Computed values

[revPBE+D3(BJ)] CsRbI₂, slab cut parallel to the (112̄0) plane, parent-cubic {110} orientation, thickness of about 11 Å, with replacement of the outermost rubidium by thallium: conduction band minimum below the vacuum level = 1.67 eV
[HSE06@PBE] HSnPO3 (Cc), sheet, 1 layer: theoretical Eg = 5.11 eV
[DFT-PBEsol] monoclinic PdSeS (P2₁/c): volume = 20.2 Å3/atom
[DFT-PBEsol] gamma-TaNO, (001) slab, film thickness 19.2 Å: conduction band minimum below the vacuum level = 4.45 eV
[DFT-PBEsol] monoclinic MgPb₄SnS₆ (P2/m), (110) slab, film thickness 3.6 Å: theoretical smallest direct gap = 0.824 eV
[SevenNet-0 (machine-learned potential)] B2 NiGa (Pm-3m), Si substituting for Ga, 1 in 16: ΔE_sub = -0.24 eV
[DFT-PBEsol] rhombohedral perovskite BiAlO₃: Voigt–Reuss–Hill shear modulus = 80.03 GPa, VRH-averaged elastic modulus E = 201.6 GPa, second-order elastic constant C11 = 306.1 GPa, second-order elastic constant C12 = 120.3 GPa, second-order elastic constant C13 = 50.54 GPa, second-order elastic constant C33 = 231.3 GPa
[rev-vdW-DF2] monoclinic Hf₂VS₃Te₃ (Cm), atomically thin sheet, thickness 1 layer (remark: doubtful: the average over energy may be far from the value at the Fermi level itself, and can even change the other way): density of states within about 0.2 eV of the Fermi energy = 0.713 states/eV per atom
[vdW-DF-C09] Hf3TaNb2N6 (P3m1), S substituting for N (site 1 of 6), 16.7% S: density of states within about 0.4 eV of the Fermi energy = 0.328 states/eV per atom
[DFT-PBEsol] InSc2N3 (Immm), (010) surface, 4.5 Å film: ionization energy = 4.17 eV
[DFT-PBE] triclinic In₂GaAlSb₄ (P1), neutral Al vacancy (VAl), cell size N_atoms = 32 (remark: doubtful): total spin magnetic moment of the cell = 0.440 μ_B, highest spin magnetic moment among all atomic sites = 0.042 μ_B
[DFT-PBEsol] CoMnP₂, slab cut parallel to the (010) plane, ~10 Å thick, indexed on the ordered crystal's axes, outermost P replaced by Sb: magnetic moment per atom = 0.44 μ_B/atom
[PW91] orthorhombic HInO₂ (Pmn2₁), (100) slab, film thickness 10.0 Å: theoretical smallest direct gap = 1.660 eV [experiment: HInO2 (Pmn21): optical gap = 3.7 eV (at an unstated temperature, by diffuse reflectance, on a powder)]
[DFT-PBEsol] orthorhombic SnSi (Pmma), (100) slab, 6.4 Å thick hydrogen-passivated film: density of states within about 0.2 eV of the Fermi energy = 0.043 states/eV per atom
[PBE+D4] orthorhombic SiSe2 (Ibam), neutral Se-on-Si antisite, 36-atom cell, Si-rich (remark: doubtful: it includes the strain energy of another functional's geometry): defect formation energy = 3.19 eV
[DFT-r2SCAN] lautite (CuAsS) (Pnma), (001) slab, film thickness 5.4 Å (remark: doubtful): workfunction = 4.88 eV
[DFT-PBE] GaAl (R-3m), (10-10) surface, 10.0 Å film: theoretical Eg = 0.00 eV
[HSE06@PBE] trigonal Al₂AsP (P3m1), (112̄0) slab, film thickness 11.9 Å: theoretical Eg = 2.31 eV
[PBE+D3(BJ)] monoclinic BiSbTe₃ (P2/m): volume = 33.0 Å3/atom
[DFT-PBE] NaLiNb2O6 (R3): mean electronic dielectric constant ε∞ = 5.285, n∞ (orientational average) = 2.299, birefringence n∥ − n⊥ relative to the optic axis = -0.059
[DFT-PBEsol] thiospinel LiTi₂S₄, neutral Ti on the Li site (TiLi), supercell size: 28 atoms, reference: pure elements: defect formation energy = 0.75 eV
[PET-OMAD-S (machine-learned potential)] trigonal RbAu₃O₂ (P3̄m1), neutral Au vacancy (VAu), supercell size: 36 atoms, reference: pure elements: defect formation energy = -0.43 eV
[DFT (LDA)] GeSSe (P3m1), P substituting for S (site 1 of 2), 25% P: density of states within about 0.4 eV of the Fermi energy = 0.293 states/eV per atom
[DFT-PBE] rhombohedral LiMg₂ (R32): volume = 21.7 Å3/atom
[DFT-PBEsol] GeSiO4 (Cmmm), (010) surface, 9.2 Å film: ionization energy = 7.56 eV
[revPBE] tetragonal PtHgPb₄ (I422), (100) slab, film thickness 7.6 Å: workfunction = 3.65 eV
[DFT-PBE] InAlPAs (R3m), (11-20) surface, 10.3 Å film: conduction band minimum below the vacuum level = 4.24 eV
[DFT-PBEsol] tetragonal VAuZn₂ (P4/mmm): lattice parameter a = 2.734 angstrom, c = 7.652 angstrom, density ρ = 10.99 g/cm³, ⟨dNN⟩ = 2.686 angstrom, shortest interatomic distance = 2.670 angstrom
[DFT-r2SCAN] orthorhombic SiO₂ (Fddd), neutral O vacancy (VO) (site 2 of 2), cell size N_atoms = 36: mean outward displacement of first-shell atoms from the defect site = -0.277 angstrom, greatest distance moved by any host atom = 0.279 angstrom
[PBE+D3(BJ)] trigonal W₂S₃Se (P3̄m1), Br incorporated on the Se sublattice (BrSe), site fraction 1/6: ΔE_sub = 1.37 eV
[DFT-PBE] monoclinic TlInP₂ (Cm), Ge incorporated on the In sublattice (GeIn), -2% (112̄0) biaxial strain ({110} of the parent cubic lattice), 1 out of 9 replaced: theoretical highest occupied to lowest unoccupied eigenvalue gap = 0.000 eV
[DFT-PBEsol] face-centered cubic Ag, (110) slab, film thickness 4.4 Å: workfunction = 4.38 eV [experiment: work function = 4.52 eV (single crystal, (110) face, photoelectric)]